formula & space group & theory & bulk modulus [GPa] & experiment \\
\hline
ThTa$_{3}$Ni$_{2}$ & P6/mmm & r2SCAN & 161 & - \\
delafossite copper aluminum dioxide & R$\bar{3}$m & r²SCAN+U & 185 & bulk modulus 200 GPa (high-pressure X-ray diffraction) \\
Sc2Hf4Ta3 & P63/mcm & PBEsol & 122 & - \\
Hf$_{4}$Ta$_{2}$AlC$_{5}$ & P6$_{3}$/mmc & r2SCAN & 220 & - \\
ordered CaCd$_{0.5}$Zn$_{0.5}$ZrTiO$_{6}$ & P4$_{2}$ & r2SCAN & 191 & - \\
HfTi$_{3}$O & Pm$\bar{3}$m & PBEsol & 156 & - \\
SrCuAlSi$_{2}$S$_{7}$ & P3$_{1}$ & r2SCAN & 34 & - \\
DyScRu$_{4}$Si$_{2}$C$_{2}$ & Amm2 & PBEsol & 202 & - \\
Th$_{4}$Cr$_{2}$Co$_{2}$Si$_{6}$CSe$_{2}$ & I4/mmm & r2SCAN & 122 & - \\
hexagonal epsilon-niobium(III) nitride & - & r2SCAN & 333 & NbN (hexagonal epsilon-NbN, P63/mmc): bulk modulus 360 GPa (powder, synchrotron XRD in diamond-anvil cell) \\
Ca$_{2}$PbTiO$_{6}$ & P2$_{1}$/c & r2SCAN & 158 & - \\
Hf6NiAlSb & I4cm & r2SCAN & 123 & - \\
Y$_{2}$(O$_{2}$)$_{3}$ & R$\bar{3}$c & r2SCAN & 132 & - \\
Nb$_{2}$WB$_{2}$ & P4/mbm & r2SCAN & 286 & - \\
Ta$_{3}$Ru & P4/mmm & r2SCAN & 241 & - \\
YPaC$_{3}$ & P4/mmm & r2SCAN & 146 & - \\
Zr$_{12}$O$_{13}$ & Amm2 & r2SCAN & 212 & - \\
Ni$_{3}$InSn & R$\bar{3}$m & r2SCAN & 125 & - \\
GaAlTeO$_{6}$ & P4$_{2}$nm & r2SCAN & 221 & - \\
Na$_{2}$Fe$_{2}$GeO$_{6}$ & P4$_{3}$ & r²SCAN+U & 49 & - \\
Nb$_{2}$IrB$_{2}$ & Cmmm & PBEsol & 294 & - \\